| Compound | Space group | System | Theory | Result | measured |
|---|---|---|---|---|---|
| NaScP₂S₆ | Fdd2, #43 | Bi incorporated on the S sublattice (Bi_{S}) (site 2 of 3), sublattice concentration 1/24 | HSE06 | lattice constant a 8.316 Å; lattice constant b 11.48 Å; lattice constant c 21.98 Å; mean distance from the doped site to its nearest neighbour 2.584 Å; change in volume per atom 0.967 % | - |
| skutterudite YRu₄P₁₂ | - | S incorporated on the P sublattice (S_{P}), sublattice concentration 1/24 | r2SCAN | lattice constant a 8.058 Å; mean distance from the doped site to its 4 nearest neighbours 2.369 Å; change in volume per atom 0.221 % | - |
| SiBiTe₃ | P3̄1m, #162 | - | r2SCAN+D3(BJ) | lattice constant a 7.291 Å; lattice constant c 7.312 Å; density 6.116 g/cm³; mean distance to the nearest neighbour 2.607 Å; mean distance from Si to its 4 nearest neighbours 2.468 Å | - |
| MgSc₂GeO₆ | R3, #146 | Zr incorporated on the Sc sublattice (Zr_{Sc}) (site 1 of 2), sublattice concentration 1/14 | HSE06 | lattice constant a 5.179 Å; lattice constant c 13.74 Å; mean distance from the doped site to its 6 nearest neighbours 2.162 Å; change in volume per atom 0.633 % | - |
| RbCuC₂ | P4₂/mmc, #131 | - | r2SCAN | lattice constant a 4.893 Å; lattice constant c 8.331 Å | a = 4.926, c = 8.285 Å (diffraction) |
| TaWMo₂Se₈ | Cm, #8 | Bi incorporated on the Mo sublattice (Bi_{Mo}) (site 1 of 2), sublattice concentration 1/4 | r2SCAN+D3(BJ) | lattice constant a 26.17 Å; lattice constant b 3.446 Å; lattice constant c 5.988 Å; mean distance from the doped site to its 6 nearest neighbours 2.757 Å; change in volume per atom 5.210 % | - |
| Ti3Al | P63/mmc | Pb substituting for Ti, 5.56% Pb | r2SCAN | lattice constant a 5.817 Å; lattice constant c 4.655 Å; mean distance from the doped site to its 12 nearest neighbours 2.939 Å; change in volume per atom 1.885 % | - |
| LaTl5S4 | P-1 | - | r2SCAN | lattice constant a 4.234 Å; lattice constant b 8.466 Å; lattice constant c 9.496 Å | - |
| CoPdP | P4/nmm, #129 | Rh incorporated on the Co sublattice (Rh_{Co}), sublattice concentration 1/8 | r2SCAN | lattice constant a 3.616 Å; lattice constant c 5.817 Å; mean distance from the doped site to its 4 nearest neighbours 2.290 Å; change in volume per atom 2.080 % | - |
| MgGa | Cmcm | - | r2SCAN | lattice constant a 3.992 Å; lattice constant b 9.666 Å; lattice constant c 4.077 Å | - |
| Cd2GeAs4 | Pnma | Au substituting for Cd, 1 in 8 | r2SCAN | lattice constant a 7.259 Å; lattice constant b 7.426 Å; lattice constant c 12.69 Å; mean distance from the doped site to its 4 nearest neighbours 2.628 Å; change in volume per atom -1.482 % | - |
| Hg₃AsS₄Br | P6₃mc, #186 | Ga incorporated on the Hg sublattice (Ga_{Hg}), sublattice concentration 1/12 | PBEsol | lattice constant a 7.402 Å; lattice constant c 9.379 Å; mean distance from the doped site to its 3 nearest neighbours 2.319 Å; change in volume per atom 0.844 % | - |
| Sc3BSn | Pm-3m | C substituting for B, 12.5% C | r2SCAN | lattice constant a 4.633 Å; mean distance from the doped site to its 6 nearest neighbours 2.287 Å; change in volume per atom -0.886 % | - |
| L21 HfCo₂Ga | - | - | r2SCAN | lattice constant a 5.987 Å | a = 6.032 Å |
| manganese aluminium boride MAB phase | Cmmm, #65 | - | r2SCAN | lattice constant a 2.868 Å; lattice constant b 11.05 Å; lattice constant c 2.813 Å | a = 2.919, b = 11.06, c = 2.901 Å (orthorhombic Fe2AlB2-type MAB phase, ceramic, XRD Rietveld refinement, on the paper's own axes) |
| MnFe2Al | I4/mmm | Ni substituting for Fe, 1 in 16 | PBEsol | lattice constant a 3.963 Å; lattice constant c 5.605 Å; mean distance from the doped site to its 8 nearest neighbours 2.437 Å; change in volume per atom 0.443 % | - |